Simulation summary

Q: What does SevenNet-0 (machine-learned potential) give for LiCu₃AgZn₄ (Imm2, No. 44)?
A: The atomic volume is 14 Å³ per atom.

Task: estimate the r2SCAN result for YFe₂O₆ (P3̄1m, No. 162).
Answer: atomic volume 11 Å³ per atom

Task: estimate the r2SCAN result for Y₃Se (C2/m, No. 12).
Answer: atomic volume 30 Å³ per atom

Task: estimate the PBEsol result for WRh₃ (Pm3̄m, No. 221).
Answer: atomic volume 14 Å³ per atom
As measured, WRh3 (P63/mmc) has a volume of 14.00 Å³/atom (diffraction).

Q: What does MACE-MPA-0 (machine-learned potential) give for CaCo₂As₂ (P4/nmm, No. 129)?
A: The atomic volume is 16 Å³ per atom.

Q: What does PBEsol give for Ra₂SrPo₃ (P3̄m1, No. 164)?
A: The atomic volume is 45 Å³ per atom.

Task: estimate the r2SCAN result for Sc₆SiSe₅ (C2/m, No. 12).
Answer: atomic volume 21 Å³ per atom

Task: estimate the PET-MAD-S 1.6 (machine-learned potential) result for InHf2Zr3N4 (C2/m).
Answer: atomic volume 15 Å³ per atom

Q: What does PBEsol give for Ti₈Ge₄AlSnPb₂ (C2/m, No. 12)?
A: The atomic volume is 19 Å³ per atom.

Q: What does rVV10 give for Hf₃Zr₂Se₁₀ (C2/m, No. 12)?
A: The atomic volume is 26 Å³ per atom.

Q: What does MACE-MPA-0 (machine-learned potential) give for pseudobrookite Sc₂TiO₅?
A: The atomic volume is 13 Å³ per atom.

Task: estimate the TPSS result for Sb2Si2O7 (C2/m).
Answer: atomic volume 14 Å³ per atom